At the HSE06@PBE level, an atomically thin sheet of PtSTe (remark: doubtful) shows an ionization energy of 6.57 eV.
According to rVV10, the ordered Sn₀.₂₅Si₀.₇₅ (100) surface in #31 (H-capped slab of thickness 4.0 Å) has an ionization energy of 5.14 eV.
At the DFT-LDA level, an atomically thin sheet of CaCdBr₄ in #10 (thickness of 3 layers) shows an ionization energy of 7.63 eV.
According to PBE+D3(BJ), the rock-salt barium sulfide (001) surface in #225 (d_slab = 16.1 Å) has an ionization energy of 4.19 eV. Measurements on BaS (cubic, Fm-3m) find an ionisation energy of 4.9 eV (298 K, photoelectric threshold).
At the HSE06@PBE level, the (100) surface of Li2AgAlN2 in Pmn21 (4.8 Å film) (remark: doubtful: the cells may differ in a second way, such as a distortion that only some of them made, so their differences needn't come from the stated change) shows an ionization energy of 4.34 eV.
According to PBE+D3(BJ), a sheet of Bi3SbTe6 in Pm (2 layers) (remark: doubtful) has an ionization energy of 4.87 eV.
According to rev-vdW-DF2, a sheet of TlGeF3 in P21/m (2 layers) has an ionization energy of 6.10 eV.
According to HSEsol, the (11-20) surface of GeSi5 in P3m1 (7.8 Å film, hydrogen-capped) has an ionization energy of 5.14 eV.
At the GGA-PBE level, the silica (110) surface in #82 (d_slab = 6.2 Å) shows an ionization energy of 7.97 eV. Experimentally, SiO2 (amorphous) has an ionisation energy of 9.4 eV.
At the PBE0 level, the aluminum niobate (010) surface in #60 (d_slab = 11.3 Å) shows an ionization energy of 8.29 eV.
At the GGA-PBEsol level, the zinc-blende boron phosphide (110) surface (d_slab = 9.6 Å) shows an ionization energy of 5.57 eV.
At the GGA-PBE level, an atomically thin sheet of B₂PN shows an ionization energy of 4.91 eV.
At the GGA-PBE level, the chalcopyrite beryllium silicon nitride (110) surface in #122 (d_slab = 8.6 Å) shows an ionization energy of 6.18 eV.
According to HSE03, the rubidium hexafluoroarsenate (112̄0) surface in #148 (d_slab = 11.7 Å) has an ionization energy of 11.00 eV.
According to r²SCAN, an atomically thin sheet of boron nitride in #187 (thickness of 3 layers) has an ionization energy of 6.00 eV.
At the GGA-PBEsol level, the MgZn₂Te₃ (112̄0) surface in #156 (d_slab = 4.4 Å) shows an ionization energy of 5.57 eV.
According to PBE+D3(BJ), the Cd₃Se₂Te (101̄0) surface in #186 (d_slab = 3.8 Å) has an ionization energy of 5.33 eV.
At the PW91 level, the (100) surface of Mg5ZnO6 in C2/m (4.5 Å film) shows an ionization energy of 3.61 eV.
According to PBEsol+D3(BJ), the ordered Cd₀.₅Zn₀.₅S (112̄0) surface in #156 (d_slab = 3.9 Å) has an ionization energy of 6.41 eV.
According to GGA-PBE, the ordered CdS₀.₂Te₀.₈ (112̄0) surface in #160 (d_slab = 6.7 Å) has an ionization energy of 4.97 eV.
At the PW91 level, a (010) thin film of ordered Mg₀.₅Zn₀.₅O (~11 Å slab cut parallel to {10-10} of the hexagonal parent structure, with Cd occupying the outermost Mg sites) shows an ionization energy of 5.14 eV.
According to r²SCAN, the rutile-type calcium bromide (001) surface in #136 (d_slab = 6.6 Å) has an ionization energy of 6.48 eV.
At the DFT-LDA level, the ordered Ga₀.₅Al₀.₅BN₂ (112̄0) surface in #156 (d_slab = 5.8 Å) shows an ionization energy of 5.35 eV.
According to HSE06@PBE, the polar orthorhombic zirconia (100) surface (d_slab = 5.3 Å) has an ionization energy of 8.55 eV.
According to GGA-PBE, the hexagonal perovskite cesium magnesium chloride (112̄0) surface (d_slab = 14.9 Å) has an ionization energy of 6.78 eV.
At the PBE+D4 level, an atomically thin sheet of ordered InTe₀.₅Se₀.₅ in #160 (number of layers: 1) (remark: doubtful) shows an ionization energy of 5.29 eV.
According to GGA-PBE, the (100) surface of LiZnPS4 in I-4 (5.7 Å film) has an ionization energy of 6.10 eV.
At the HSE06@PBE level, an atomically thin sheet of Ge₂Sb₂S₅ in #164 (thickness of 2 layers) shows an ionization energy of 5.56 eV.
At the r²SCAN level, the ordered Sn₀.₅Si₀.₅O₂ (110) surface in #20 (d_slab = 15.3 Å) shows an ionization energy of 8.67 eV.
According to GGA-PBEsol, the FePdAs₂Se₂ (100) surface in #4 (d_slab = 5.8 Å) (remark: doubtful) has an ionization energy of 4.63 eV.
At the LAK level, an atomically thin sheet of tungsten disulfide in #194 (thickness of 2 layers) shows an ionization energy of 5.44 eV. Experiment gives WS2 (R3m) an ionisation energy of 5.74 eV (film, 1 layer).
At the rVV10 level, a sheet of Mo2Te3S in Cm (2 layers) (remark: doubtful) shows an ionization energy of 5.32 eV.